Computed values

| crystal | space group | method | result | experiment |
|---|---|---|---|---|
| alpha-PbO2 | - | optB86b-vdW | volume 14.0 Å³/atom | volume = 13.49 Å³/atom (diffraction) |
| ZnF2 | P3121 | a hybrid's calculation of manganese's light (HSE06 ΔSCF on r2SCAN+U's structure, scaled to measurement) | Eem(Mn²⁺) 2.09 eV | - |
| chalcopyrite CdGeAs2 | I-42d | HSE06+D3 | theoretical bandgap 0.71 eV | band gap = 0.53 eV |
| MnCu5Be2 | P4/mmm | r2SCAN | ΔHf -0.06 eV/atom | - |
| Ba2CuNiN2 | Pmmm | r2SCAN | volume 19.0 Å³/atom | - |
| SrHfS2 | P6_3/mmc | r2SCAN | net magnetic moment μ 0.00 μ_B/atom | - |
| Ni2RhPd2 | I4mm | r2SCAN | ΔHf 0.03 eV/atom | - |
| CaZnOS | P6_3mc | PET-OMat, on slabs that it relaxed and DFT didn't | average surface energy of the equilibrium crystal shape from slabs relaxed only with a machine-learning potential 0.68 J m⁻²; surface area contribution of the main facet family to the equilibrium morphology (slabs optimised with an ML potential alone) 58 %; equilibrium crystal shape (ECS) flatness with MLFF-only slab relaxation 1; elongation of the equilibrium crystal shape from slabs relaxed only with a machine-learning interatomic potential 2.27; Wulff shape sphericity from slabs relaxed only with a machine-learned potential 0.86 | - |